α-tin monoselenide in Pnma was studied in r2SCAN+rVV10, corrected for spin-orbit coupling, where its ΔEf equals -0.47 eV/atom. Experimentally, it has a formation enthalpy of -83.27 kJ/mol (298 K, Knudsen effusion mass spectrometry).
Within HSEsol, rock-salt samarium monosulphide in Fm-3m (4f electrons in the valence) is found to have a volume of 25.6 A^3/atom. When it is measured, the volume is 23.15 Å³/atom (diffraction).
Within HSE06, cubic sodium sulphide is found to have a calculated smallest direct band-gap energy Eg,dir of 3.51 eV.
AlB2-type NbB2 in P6/mmm was studied in optB86b-vdW, where its ΔEf equals -0.74 eV/atom. When NbB2 (P6/mmm) is measured, the formation enthalpy is -60 kcal/mol (298 K).